trigonal Ba₂SrZr₂TiO₉ (space group No. 164) was studied in SevenNet-0 (machine-learned potential), where its G_Hill equals 87.88 GPa, its VRH Young's modulus equals 221.9 GPa, its C11 equals 272.2 GPa, its C12 equals 97.16 GPa, its C13 equals 99.60 GPa and its C33 equals 263.5 GPa. tetragonal intermetallic WIr₅Al₄ (space group No. 123) was studied in PET-OMat-S (machine-learned potential), where its G_Hill equals 134.4 GPa, its VRH Young's modulus equals 341.5 GPa, its C11 equals 462.8 GPa, its C12 equals 114.9 GPa, its C13 equals 185.8 GPa and its C33 equals 338.0 GPa. Within PET-OMat-S (machine-learned potential), rhombohedral CdGaBiSe (cadmium gallium bismuth selenide) (space group No. 160) is found to have a G_Hill of 17.33 GPa, a VRH Young's modulus of 45.03 GPa, a C11 of 64.39 GPa, a C12 of 25.62 GPa, a C13 of 21.41 GPa and a C33 of 70.71 GPa. Ba2SnO4 (space group Fddd) was studied in SG4, where its G_Hill equals 19.91 GPa, its VRH Young's modulus equals 54.22 GPa, its νH equals 0.362, its longitudinal acoustic velocity (polycrystalline average) equals 4.097 km/s and its transverse acoustic velocity vT in polycrystalline form equals 1.907 km/s. As measured, ZnS (F-43m) has a Young's modulus of 87.6 GPa. As measured, ZnS (phase not stated) has a shear modulus of 33 GPa (ceramic, 293 K, polycrystal average computed from measured single-crystal data). tetragonal ZnS (zinc sulfide) (space group No. 136) was studied in Stillinger-Weber (force field), where its G_Hill equals 30.11 GPa, its VRH Young's modulus equals 81.40 GPa, its C11 equals 112.0 GPa, its C12 equals 77.49 GPa, its C13 equals 73.49 GPa and its C33 equals 158.2 GPa. hexagonal intermetallic NiCu₆In (space group No. 187) was studied in PET-OMat-S (machine-learned potential), where its G_Hill equals 38.53 GPa, its VRH Young's modulus equals 105.6 GPa, its C11 equals 186.2 GPa, its C12 equals 126.4 GPa, its C13 equals 93.05 GPa and its C33 equals 231.0 GPa. AgAuIn3 (space group P2/m) was studied in MACE-MPA-0 (machine-learned potential), where its G_Hill equals 6.73 GPa, its VRH Young's modulus equals 19.23 GPa, its νH equals 0.428, its longitudinal acoustic velocity (polycrystalline average) equals 2.436 km/s, its transverse acoustic velocity vT in polycrystalline form equals 0.863 km/s and its elastic Debye temperature θD equals 101.4 K. MgZn4S3Se2 (space group Imm2) was studied in PET-OMat-S (machine-learned potential), where its G_Hill equals 27.30 GPa, its VRH Young's modulus equals 71.20 GPa, its νH equals 0.304, its longitudinal acoustic velocity (polycrystalline average) equals 4.889 km/s, its transverse acoustic velocity vT in polycrystalline form equals 2.595 km/s and its elastic Debye temperature θD equals 307.6 K. Within PBEsol, rhombohedral NaBiSTe (space group No. 160) is found to have a G_Hill of 19.86 GPa, a VRH Young's modulus of 50.09 GPa, a C11 of 73.22 GPa, a C12 of 23.22 GPa and a C13 of 21.26 GPa. Fe5Ni7 (space group Cmmm) was studied in MACE-MPA-0 (machine-learned potential), where its G_Hill equals 75.66 GPa, its VRH Young's modulus equals 198.6 GPa, its νH equals 0.312, its longitudinal acoustic velocity (polycrystalline average) equals 5.753 km/s, its transverse acoustic velocity vT in polycrystalline form equals 3.005 km/s and its elastic Debye temperature θD equals 444.7 K. monoclinic RbNaZn₃O₄ (rubidium sodium zinc oxide) (space group No. 8) was studied in MACE-MPA-0 (machine-learned potential), where its G_Hill equals 31.63 GPa, its VRH Young's modulus equals 82.83 GPa, its νH equals 0.309, its longitudinal acoustic velocity (polycrystalline average) equals 4.945 km/s, its transverse acoustic velocity vT in polycrystalline form equals 2.598 km/s and its elastic Debye temperature θD equals 354.6 K. Within AM05, cubic CaLu₂O₄ (calcium lutetium oxide) (space group No. 227) is found to have a G_Hill of 49.19 GPa, a VRH Young's modulus of 130.1 GPa, a C11 of 165.0 GPa, a C12 of 100.7 GPa and a C44 of 65.38 GPa. trigonal BaBiSbO₆ (space group No. 149) (on the lattice of BaBiAsO6) was studied in SevenNet-0 (machine-learned potential), where its G_Hill equals 33.13 GPa, its VRH Young's modulus equals 89.94 GPa, its C11 equals 195.7 GPa, its C12 equals 121.5 GPa, its C13 equals 76.06 GPa and its C33 equals 100.3 GPa. MgSc2Ru (space group P4/mmm) was studied in MACE-MPA-0 (machine-learned potential), where its G_Hill equals 36.72 GPa, its VRH Young's modulus equals 93.13 GPa, its C11 equals 161.2 GPa, its C12 equals 49.07 GPa, its C13 equals 53.63 GPa and its C33 equals 57.18 GPa. Within MACE-MPA-0 (machine-learned potential), orthorhombic Zr₃SiO (space group No. 63) is found to have a G_Hill of 82.82 GPa, a VRH Young's modulus of 210.4 GPa, a νH of 0.270, a longitudinal acoustic velocity (polycrystalline average) of 6.447 km/s, a transverse acoustic velocity vT in polycrystalline form of 3.618 km/s and an elastic Debye temperature θD of 469.2 K. Within SevenNet-l3i5 (machine-learned potential), cubic MnRhTe (manganese rhodium telluride) (space group No. 216) is found to have a G_Hill of 13.44 GPa, a VRH Young's modulus of 38.84 GPa, a C11 of 119.7 GPa, a C12 of 117.0 GPa, a C44 of 38.64 GPa and a νH of 0.445. Within PET-OMAD-S (machine-learned potential), monoclinic Sc₄AsTe₄ (space group No. 12) is found to have a G_Hill of 36.20 GPa, a VRH Young's modulus of 87.97 GPa, a νH of 0.215, a longitudinal acoustic velocity (polycrystalline average) of 4.232 km/s, a transverse acoustic velocity vT in polycrystalline form of 2.550 km/s and an elastic Debye temperature θD of 285.8 K. Within PET-OMat-S (machine-learned potential), rhombohedral MnCuS₂ (manganese copper sulfide) (space group No. 166) is found to have a G_Hill of 22.53 GPa, a VRH Young's modulus of 61.09 GPa, a C11 of 87.89 GPa, a C12 of 24.09 GPa, a C13 of 69.96 GPa and a C33 of 270.0 GPa. monoclinic La₂Si₂O₇ (space group No. 4) was studied in SevenNet-0 (machine-learned potential), where its G_Hill equals 63.58 GPa, its VRH Young's modulus equals 157.1 GPa, its νH equals 0.236, its longitudinal acoustic velocity (polycrystalline average) equals 5.663 km/s, its transverse acoustic velocity vT in polycrystalline form equals 3.331 km/s and its elastic Debye temperature θD equals 483.5 K. Within MACE-MPA-0 (machine-learned potential), cubic intermetallic ScOs₂ (space group No. 227) (on the lattice of NpOs2) is found to have a G_Hill of 81.21 GPa, a VRH Young's modulus of 214.7 GPa, a C11 of 307.0 GPa, a C12 of 148.4 GPa, a C44 of 82.50 GPa and a νH of 0.322. orthorhombic intermetallic PdCu₄Mg₃Zn (space group No. 42) was studied in PET-MAD-S 1.6 (machine-learned potential), where its G_Hill equals 35.72 GPa, its VRH Young's modulus equals 94.11 GPa, its νH equals 0.317, its longitudinal acoustic velocity (polycrystalline average) equals 4.560 km/s, its transverse acoustic velocity vT in polycrystalline form equals 2.359 km/s and its elastic Debye temperature θD equals 323.6 K. Within PBEsol, tetragonal K₂NiH₄ (potassium nickel hydride) (space group No. 139) is found to have a G_Hill of 8.59 GPa, a VRH Young's modulus of 22.04 GPa, a C11 of 26.94 GPa, a C12 of 10.55 GPa and a C13 of 10.75 GPa. orthorhombic intermetallic Hf₃TiFe₂ (space group No. 38) was studied in PET-OMat-S (machine-learned potential), where its G_Hill equals 45.21 GPa, its VRH Young's modulus equals 120.9 GPa, its νH equals 0.337, its longitudinal acoustic velocity (polycrystalline average) equals 4.005 km/s, its transverse acoustic velocity vT in polycrystalline form equals 1.986 km/s and its elastic Debye temperature θD equals 259.2 K. Ca2PbI6 (space group P-31m) was studied in rev-vdW-DF2, where its G_Hill equals 7.26 GPa, its VRH Young's modulus equals 18.49 GPa, its C11 equals 29.78 GPa, its C12 equals 8.54 GPa and its C13 equals 7.75 GPa.